{"formula": "tetragonal BaGaAlSe4", "sg": "P4/nbm", "case": "(100) slab, outermost layer 2 Se, subsurface BaGaAl", "xc": "r2SCAN+rVV10", "outer atoms move out from slab middle (Se) [Å]": 0.02}
{"formula": "tetragonal BeCdSi2P4", "sg": "I-4", "case": "O-on-P substitution", "xc": "HSE", "transition level above valence band (+1/-1) [eV]": 1.20, "transition level below conduction band (+1/-1) [eV]": 0.85}
{"formula": "SrYBS4", "sg": "P21/m", "case": "(110) surface, ending in B over half a plane of S and 2 S, from the bulk band edges", "xc": "r²SCAN", "ionization potential [eV]": 5.9}
{"formula": "KCuS", "sg": "Pnma", "case": "Cu vacancy", "xc": "r2SCAN+rVV10 with HSE06 band edges", "transition level above valence band (0/-1) [eV]": 0.99, "transition level below conduction band (0/-1) [eV]": 1.95}
{"formula": "orthorhombic Si2(CN2)N2", "sg": "Aea2", "case": "S-on-N substitution, Wyck. 8b, frac. coords. 0.03 0.09 0.06", "xc": "r2SCAN with HSE06 band edges", "transition level above valence band (+1/0) [eV]": 2.62, "transition level below conduction band (+1/0) [eV]": 3.15, "transition level above valence band (0/-1) [eV]": 3.70, "transition level below conduction band (0/-1) [eV]": 2.07}
{"formula": "CaNi2O3(O2)", "sg": "Pmmn", "case": "(001) surface, ending in 2 O over Ca and O, from the bulk band edges", "xc": "r²SCAN", "ionization potential [eV]": 6.2}
{"formula": "orthorhombic RuGa2", "sg": "Fddd", "case": "Ge-on-Ga substitution, at the allowed chemical potentials that minimize its formation energy", "xc": "r2SCAN with HSE06 band edges", "formation energy with Fermi level at valence band top (charge +1) [eV]": 0.19, "formation energy with Fermi level at valence band top (charge 0) [eV]": 0.77}
{"formula": "monoclinic Sr6Mg7H26", "sg": "C2/m", "case": "(010) slab, outermost layer half a plane of Mg2H16, subsurface Sr6Mg5H10", "xc": "r²SCAN", "calculated gap at face [eV]": 3.39}
{"formula": "Cu2InAlSe4", "sg": "I-4", "case": "In on Cu's site, site 2c at 0 0.5 0.25", "xc": "r2SCAN with HSE06 band edges", "unpaired electrons (charge +2)": 0.00, "unpaired electrons (charge +1)": 1, "unpaired electrons (charge 0)": 0.00}
{"formula": "Na2BeB2O5", "sg": "C2/c", "case": "B on Be's site, in the growth that favours it most", "xc": "r2SCAN with HSE06 band edges", "formation energy with Fermi level at valence band top (charge +1) [eV]": -3.76, "formation energy with Fermi level at valence band top (charge 0) [eV]": 1.42, "formation energy with Fermi level at valence band top (charge -1) [eV]": 8.16}
{"formula": "monoclinic ordered Bi2Se0.5S2.5", "sg": "C2/m", "case": "(001) slab, outermost layer half a plane of S, subsurface S and Bi", "xc": "r2SCAN+rVV10", "tensile surface stress averaged over directions [N/m]": 0.0}
{"formula": "post-aragonite BaCO3", "case": "N-on-O substitution, 4e Wyckoff site, (x, y, z) = (0.25, 0.55, 0.63)", "xc": "HSE", "transition level above valence band (+1/0) [eV]": 0.80, "transition level below conduction band (+1/0) [eV]": 5.67, "transition level above valence band (0/-1) [eV]": 2.78, "transition level below conduction band (0/-1) [eV]": 3.69}
{"formula": "tetragonal CsLiHgTe2", "sg": "I-4m2", "case": "H at an interstitial site", "xc": "HSE", "remark": "further charges may be stable", "transition level above valence band (+1/-1) [eV]": 1.43, "transition level below conduction band (+1/-1) [eV]": 0.08}
{"formula": "RbNdMo2O8", "sg": "Pbcn", "case": "interstitial H", "xc": "r2SCAN with HSE06 band edges", "unpaired electrons (charge +1)": 0.00, "unpaired electrons (charge 0)": 1, "unpaired electrons (charge -1)": 0.00}
{"formula": "tetragonal MgZr3N4", "sg": "I4/mmm", "case": "(101) slab, outermost layer ZrN, subsurface ZrN and MgN", "xc": "r²SCAN", "work function [eV]": 2.2}
{"formula": "orthorhombic TlCdBr3", "sg": "Pnma", "case": "(001) slab, outermost layer Br, subsurface Tl", "xc": "r2SCAN+rVV10", "outer atoms move out from slab middle (Br) [Å]": -0.03}
{"formula": "PrY3S6", "sg": "P21/m", "case": "(100) surface, ending in S over Y, from the bulk band edges", "xc": "HSE", "remark": "4f levels left out", "electron affinity [eV]": 3.8}
{"formula": "triclinic RbHg2NpBr8", "sg": "P-1", "xc": "r2SCAN+rVV10", "sizes of spin moments (with spin-orbit coupling, Np) [μB]": 3.62, "net spin moment (with spin-orbit coupling) [μB per formula unit]": 3.88}
{"formula": "2H-CuScO2", "sg": "P63/mmc", "case": "Cl on O's site", "xc": "r2SCAN with HSE06 band edges", "remark": "further charges may be stable", "transition level above valence band (+1/-1) [eV]": 2.64, "transition level below conduction band (+1/-1) [eV]": 1.02}
{"formula": "orthorhombic Li3SbS3", "sg": "Pna21", "case": "(100) slab, outermost layer S, subsurface Li, from the bulk band edges", "xc": "HSE", "electron affinity [eV]": 2.9}
{"formula": "brannerite-type ZnV2O6", "sg": "C2/m", "case": "N-on-O substitution, on the 4i (0.35, 0, 0.89) site", "xc": "HSE", "transition level above valence band (+3/+2) [eV]": 1.62, "transition level below conduction band (+3/+2) [eV]": 2.20}
{"formula": "tetragonal SrSnO3", "case": "Sn-on-Sr antisite defect, at the allowed chemical potentials that minimize its formation energy", "xc": "r2SCAN with HSE06 band edges", "remark": "further charges may be stable", "formation energy with Fermi level in mid gap [eV]": 0.30}
{"formula": "Ba3P2S8", "sg": "P-3m1", "case": "(10-11) surface, ending in 2 S over Ba, from the bulk band edges", "xc": "HSE", "electron affinity [eV]": 2.9}
{"formula": "monoclinic TiSnSe3", "sg": "P21/m", "xc": "r2SCAN+rVV10", "exfoliation energy [meV/Å²]": 18.9, "exfoliation energy [meV/atom]": 50, "exfoliation energy from a better stacking [meV/Å²]": 19.9, "layer states at Fermi level [per eV per atom]": 0.17, "layer band overlap [eV]": 0.42}
{"formula": "monoclinic InGaZnO4", "sg": "P2/m", "case": "Al–H complex (Al_Zn–H_i), ordered alloy structure", "xc": "PBE0", "binding energy (positive if they attract) (Al_Zn(+1) + H_i(+1) → Al_Zn–H_i(+2)) [eV]": -0.49}
{"formula": "monoclinic Bi12MnO20", "sg": "C2", "xc": "r2SCAN+U", "volume [Å³ per atom]": 16, "experimental value": "Bi12MnO20 (I23): volume 16.22 Å³/atom (293 K, diffraction)"}
{"formula": "CdS", "sg": "P63mc", "case": "Ag on Cd's site, site 2b at 1/3 2/3 0.83, in the growth that favours it most", "xc": "r2SCAN+rVV10 with HSE06 band edges", "remark": "further charges may be stable", "formation energy with Fermi level at valence band top (charge 0) [eV]": 0.82, "formation energy with Fermi level at valence band top (charge -1) [eV]": 1.78}
{"formula": "trigonal CaMg2As2", "sg": "P-3m1", "case": "small electron polaron", "xc": "r²SCAN", "remark": "no self-trapped carrier was found", "trapping energy [eV]": 0.00}
{"formula": "trigonal YCrSeO6", "sg": "P-31c", "case": "(10-12) slab, outermost layer O, subsurface 2 O, O, CrSe and 2 O, from the bulk band edges", "xc": "HSE", "ionization potential [eV]": 7.6}
{"formula": "triclinic Sr(ClO4)2·4H2O", "sg": "P-1", "xc": "r2SCAN+rVV10", "calculated least direct gap [eV]": 6.38}
{"formula": "orthorhombic Dy2ZnS4", "sg": "Pnma", "case": "missing S atom, on the 8d position, fractional coordinates 0.17, 0.52, 0.25", "xc": "r2SCAN with HSE06 band edges", "remark": "further charges may be stable", "emission width at 300 K (hole capture at charge 0) [eV]": 0.57}
{"formula": "CdSn0.633Si0.367P2", "sg": "I-42d", "case": "random alloy", "xc": "r2SCAN+rVV10", "mixing energy [meV/atom]": 11.2, "interaction parameter [eV per shared site]": 0.193, "density [g/cm³]": 4.57, "volume above Vegard's law [%]": -0.1}